First-principles data

Ag2In2Te3S (110) surface (#5)
functional: r2SCAN+rVV10
surface energy: 0.40 J/m2

Zr5Ga3 (411) surface (#140)
functional: DFT (r2SCAN)
surface energy: 1.81 J/m2

HoCuS2 (101) surface (#62)
functional: DFT (r2SCAN)
remark: 4f levels left out
ionization potential: 5.04 eV

Li2SrGeS4 (#121)
functional: DFT (r2SCAN)
volume: 21.1 Å³/atom
expt.: volume 20.73 Å³/atom (293 K, diffraction)

Hg2Ge2AsP3 (#5), H interstitial
functional: the study of a defect in HSE06 (with r2SCAN's lattice and size correction)
formation energy of interstitial H⁺ at the valence-band top, from H2 gas, by HSE06: 0.68 eV

Cs3GaSe3 (#14)
functional: hybrid DFT (HSE06)
calculated band gap: 3.26 eV

Ca3Au2Bi2 (#65)
functional: r2SCAN+rVV10
shear modulus: 20 GPa
Young's modulus: 53 GPa

Sr17CaCu18P18 (P-3m1)
functional: hybrid DFT (HSE06)
magnetic moment: 0.00 μB/atom

Cu2MgSiS4 (I-42m), face: (0 0 1)
functional: a learned potential, on slabs that it relaxed and DFT didn't
mean surface energy of the equilibrium shape, from slabs that a learned potential relaxed and DFT didn't: 0.70 J/m²
share of the equilibrium shape on its main form of face, from slabs that a learned potential relaxed and DFT didn't: 32 %
flatness of the equilibrium shape, from slabs that a learned potential relaxed and DFT didn't: 1.5
elongation of the equilibrium shape, from slabs that a learned potential relaxed and DFT didn't: 1
sphericity of the equilibrium shape, from slabs that a learned potential relaxed and DFT didn't: 0.92
share of the equilibrium shape on {001}, from slabs that a learned potential relaxed and DFT didn't: 31.7 %

VTeSe (#156)
functional: r2SCAN+rVV10
remark: the magnetic order is undecided
magnetic moment: 0.41 μB/atom

FeBe3 (#221)
functional: DFT (r2SCAN)
spin-phonon shift at Γ: 4 cm⁻¹
lowest optical vibration at Γ in either order: 441 cm⁻¹

Ag2GaAlO4 (P2/m)
functional: DFT (r2SCAN)
magnetic moment: 0.00 μB/atom